{"compound": "monoclinic Y₂Ge₂O₇", "space_group": "C2/c, monoclinic", "experiment": "Y2Ge2O7 (P41212): volume = 13.02 Å³/atom (diffraction)", "method": "r2SCAN", "V/N [Å³/atom]": 14.1}
{"compound": "rhombohedral Ca₄Co₃Ir₃Pb₂", "space_group": "R3̄m, rhombohedral", "method": "SevenNet-0 (machine-learned potential)", "V/N [Å³/atom]": 19.3}
{"compound": "tetragonal Mg₂ScTiIr₂Zn₂", "space_group": "P4̄m2, tetragonal", "method": "PBEsol", "V/N [Å³/atom]": 15.6}
{"compound": "orthorhombic HgMgSe₂", "space_group": "Cmc2₁, orthorhombic", "method": "r2SCAN", "V/N [Å³/atom]": 28.1}
{"compound": "cubic CsCoBr₃", "space_group": "Pm3̄m, cubic", "method": "PBEsol", "remark": "not the ground state", "V/N [Å³/atom]": 26.9}
{"compound": "rhombohedral AgF₂H", "space_group": "R3̄m, rhombohedral", "method": "LDA", "V/N [Å³/atom]": 13.0}
{"compound": "trigonal HgZn₅S₅Se", "space_group": "P3m1, trigonal", "system": "uniaxial strain ε = -0.8% along [0001]", "method": "Stillinger-Weber (force field)", "V/N [Å³/atom]": 21.1}
{"compound": "Sc2In2Sb3F3", "space_group": "C2", "method": "PET-MAD-S 1.6+D3(BJ) (machine-learned potential)", "V/N [Å³/atom]": 24.9}